DFT results

According to PBEsol, cubic palladium monogermanide (PdGe) (P2$_1$3, no. 198) (remark: without LO-TO splitting) has a highest optical phonon frequency at Γ of 182 cm-1.

At the r2SCAN level, rhombohedral BiZr$_2$NaTe$_2$ (R$\bar{3}$m, no. 166) (1.5 GPa) (remark: without LO-TO splitting) shows a highest optical phonon frequency at Γ of 197 cm-1.

Experiment gives unstrained PbSe (NaCl type, Fm-3m) a zone-centre TO phonon of 44 cm⁻¹ (77 K). According to vdW-DF-cx, clausthalite (lead selenide) (biaxial ε$_∥$ = -0.5%, (110) plane) (remark: without LO-TO splitting) has a highest optical phonon frequency at Γ of 63 cm-1.

At the vdW-DF-cx level, cubic TiPbF$_6$ (Fm$\bar{3}$m, no. 225) (at the lattice parameters of CaTiF$_6$) (remark: without LO-TO splitting) shows a highest optical phonon frequency at Γ of 743 cm-1.

When CrSiTe3 (R-3) is measured, the highest zone-centre phonon is 518 cm⁻¹ (at a low temperature, by Raman spectroscopy, on a single crystal). According to r²SCAN+D3(BJ), rhombohedral chromium silicon telluride (CrSiTe$_3$) (R$\bar{3}$, no. 148) (remark: without LO-TO splitting) has a highest optical phonon frequency at Γ of 518 cm-1.

According to PBEsol, monoclinic Al$_2$PdCuTa$_2$ (C2/m, no. 12) (remark: without LO-TO splitting) has a highest optical phonon frequency at Γ of 498 cm-1.

At the PBEsol level, trigonal Bi$_2$Cu$_2$LaBa (P$\bar{3}$m1, no. 164) (remark: without LO-TO splitting) shows a highest optical phonon frequency at Γ of 170 cm-1.

At the r2SCAN level, CdHgZn2Te4 (Cm) (+2% uniaxial strain along [100]) (remark: without LO-TO splitting) shows a highest optical phonon frequency at Γ of 170 cm-1.

At the r2SCAN level, rhombohedral AlZnSbTe (R3m, no. 160) (+1% [1$\bar{1}$00] uniaxial strain) (remark: without LO-TO splitting) shows a highest optical phonon frequency at Γ of 318 cm-1.

According to r2SCAN, monoclinic In$_2$SrI$_4$ (C2/m, no. 12) (4 GPa) (remark: without LO-TO splitting) has a highest optical phonon frequency at Γ of 149 cm-1.

According to EAM (force field), CuAl2-type NiTa$_2$ (I4/mcm, no. 140) (+2% (100) biaxial strain, out-of-plane dimension fixed) (remark: without LO-TO splitting) has a highest optical phonon frequency at Γ of 276 cm-1.

According to r2SCAN, rhombohedral InCdPS (R3m, no. 160) (remark: without LO-TO splitting) has a highest optical phonon frequency at Γ of 317 cm-1.

At the PBEsol level, rhombohedral MgAsO$_3$ (R$\bar{3}$, no. 148) (remark: without LO-TO splitting) shows a highest optical phonon frequency at Γ of 659 cm-1.

At the HSE06 level, monoclinic BiSrSe$_3$ (C2/m, no. 12) (remark: without LO-TO splitting) shows a highest optical phonon frequency at Γ of 243 cm-1.

According to r²SCAN+D3(BJ)-ATM, rhombohedral AlGa$_2$InO$_6$ (R$\bar{3}$, no. 148) (remark: without LO-TO splitting) has a highest optical phonon frequency at Γ of 706 cm-1.

According to HSE06, monoclinic MoNbSi$_4$ (C2/m, no. 12) (4.5 GPa) (remark: without LO-TO splitting) has a highest optical phonon frequency at Γ of 423 cm-1.